Simulation summary

We ran PBE on In2Te3 (P3m1) and found that its density of states within about 0.2 eV of the Fermi energy is 0.358 states/eV per atom. We ran PBE on GeSi3O8 (C2/m) (+1% biaxial strain in the (100) plane) and found that its atomic volume is 9 A^3/atom. We ran r2SCAN on InAlAsSb (Pm) and found that its lowest zone-center optical phonon frequency (negative if imaginary) is 45.40 cm^-1. We ran HSE06@PBE on a sheet of MgSn2O3 (+4% uniaxial strain along a shortest lattice vector) and found that its ionization potential (IP) is 5.5 eV. When Hf1 Si1 (Cmmm, orthorhombic) is calculated with PBEsol, the lowest zone-center optical phonon frequency (negative if imaginary) is 99.16 cm^-1. We ran SevenNet-l3i5 (machine-learned potential) on Ge1 Nb2 Si1 V2 (P4mm, tetragonal) and found that its lowest zone-center optical phonon frequency (negative if imaginary) is 102.3 cm^-1. When Zn2SSe (P63mc) (+2% biaxial strain in the (0001) plane) is calculated with PBE, the atomic volume is 22 A^3/atom. We ran r2SCAN on Ge5SnN8 (Pm) (-0.5% biaxial strain in the (100) plane) and found that its total energy per atom referenced to zero strain is 0.618 meV atom⁻¹ and its direction-averaged in-plane stress σip (positive for tension) is -1.547 GPa. We ran PBEsol on YInN2 (R-3m) and found that its average electron effective mass is 0.17 m0. We ran PBEsol on Be1 Ca1 O2 (I-42d, tetragonal) and found that its hole effective mass mh* harmonically averaged over directions is 1.259 m0. We ran PET-OMat-S (machine-learned potential) on Cu3 Ni3 Sn2 (Pmm2, orthorhombic) (+1.2% isotropic strain within the (001) plane) and found that its total energy per atom referenced to zero strain is 1.878 meV atom⁻¹ and its direction-averaged in-plane stress σip (positive for tension) is 1.829 GPa. Experimentally, unstrained GaBO3 (R-3c) has a volume of 8.53 Å³/atom (100 K, diffraction). When calcite-type GaBO3 (R-3c) (+1% biaxial strain in the (10-10) plane) is calculated with r2SCAN, the atomic volume is 9 A^3/atom. When Al2 Nb1 Ni1 (I-4m2, tetragonal) (+3% isotropic strain within the (001) plane) is calculated with PBEsol (remark: without LO-TO splitting), the highest optical phonon frequency at Γ is 370 cm^-1. When WSSe (Pm) (-2.4% biaxial strain in the (001) plane) is calculated with GFN1-xTB (tight binding), the total energy per atom referenced to zero strain is 14.78 meV atom⁻¹ and the direction-averaged in-plane stress σip (positive for tension) is -5.788 GPa. We ran LDA on an atomically thin sheet of Se3 Te1 W2 (remark: doubtful) and found that its CBM depth below vacuum is 4.1 eV. When unstrained BaTiO3 (P4mm) is measured, the volume is 12.86 Å³/atom (diffraction). We ran PW91 on tetragonal perovskite BaTiO3 (+0.5% isotropic strain within the (001) plane) and found that its atomic volume is 13 A^3/atom.